{"formula": "Mn₅Ga₂C₃", "sg": "R3̄m", "xc": "MACE-MPA-0 (machine-learned potential)", "volume per atom [Å³ per atom]": 10}
{"formula": "Ag₂HgSnSTe₃", "sg": "Cm", "case": "+1.6% biaxial strain in the (010) plane", "xc": "PET-OMat-S (machine-learned potential)", "volume per atom [Å³ per atom]": 33}
{"formula": "Ag₇Cu", "sg": "C2/m", "xc": "HISS", "volume per atom [Å³ per atom]": 17}
{"formula": "TiMnCoSn", "sg": "F4̄3m", "xc": "PET-OMat-S (machine-learned potential)", "volume per atom [Å³ per atom]": 14}
{"formula": "ordered SrMg₀.₂₅Zn₀.₇₅", "sg": "P4/mmm", "xc": "r2SCAN meta-GGA", "volume per atom [Å³ per atom]": 31}
{"formula": "Fe₆GaAl₅", "sg": "Cmmm", "case": "spins alternating (001) planes", "xc": "BEEF-vdW", "volume per atom [Å³ per atom]": 12}
{"formula": "Nb2MoCu", "sg": "P4/mmm", "xc": "DFT (PBEsol)", "volume per atom [Å³ per atom]": 16}
{"formula": "Ti5Fe4Au", "sg": "P4/mmm", "xc": "optB88-vdW", "volume per atom [Å³ per atom]": 14}
{"formula": "ordered Sr₀.₈Ca₀.₂Te", "sg": "R3̄m", "xc": "DFT (PBEsol)", "volume per atom [Å³ per atom]": 35}
{"formula": "MoNi4Pd2Zn", "sg": "P-4m2", "xc": "DFT (PBEsol)", "volume per atom [Å³ per atom]": 12}
{"formula": "GaS", "sg": "R3̄m", "case": "-1% biaxial strain in the (10-10) plane", "lab value": "unstrained GaS (P63/mmc): volume = 21.57 Å³/atom (diffraction)", "xc": "HSE06+D3", "volume per atom [Å³ per atom]": 22}
{"formula": "ZrPdAuPb", "sg": "F4̄3m", "xc": "PET-OMat-S (machine-learned potential)", "volume per atom [Å³ per atom]": 20}
{"formula": "C15 HfNi₂", "lab value": "volume = 13.72 Å³/atom (diffraction)", "xc": "DFT (PBEsol)", "volume per atom [Å³ per atom]": 13}
{"formula": "MoSbF6", "sg": "R-3", "xc": "r2SCAN meta-GGA", "volume per atom [Å³ per atom]": 15}
{"formula": "Co2Ni2Cu3", "sg": "Imm2", "case": "at 8 GPa", "xc": "EAM (force field)", "volume per atom [Å³ per atom]": 11}
{"formula": "C₉H₇Sb₃", "sg": "P1̄", "xc": "rVV10", "volume per atom [Å³ per atom]": 13}
{"formula": "In4NPBi2", "sg": "P3m1", "xc": "r2SCAN meta-GGA", "remark": "doubtful: this method may have relaxed the cell to another structure than the given one", "volume per atom [Å³ per atom]": 28}
{"formula": "Mg2Y3Sn", "sg": "P-3m1", "xc": "vdW-DF-cx", "volume per atom [Å³ per atom]": 26}
{"formula": "HgTe", "sg": "P63/mmc", "case": "at 1 GPa", "lab value": "HgTe (F-43m) at ambient pressure: volume = 33.85 Å³/atom (diffraction)", "xc": "optPBE-vdW", "volume per atom [Å³ per atom]": 36}
{"formula": "VNi₃Si₂", "sg": "P6̄m2", "xc": "MS0", "volume per atom [Å³ per atom]": 11}
{"formula": "K₂Cu₂TiSe₄", "sg": "C222", "xc": "HSE06 hybrid DFT", "volume per atom [Å³ per atom]": 25}
{"formula": "ordered ScSbSe₁.₅Te₁.₅", "sg": "Imm2", "xc": "r2SCAN meta-GGA", "volume per atom [Å³ per atom]": 28}
{"formula": "3R-NbS₂", "sg": "R3m", "case": "at 2 GPa", "xc": "vdW-DF-cx", "volume per atom [Å³ per atom]": 18}
{"formula": "AgNCO", "sg": "Cmcm", "case": "at 2 GPa", "xc": "rev-vdW-DF2", "volume per atom [Å³ per atom]": 14}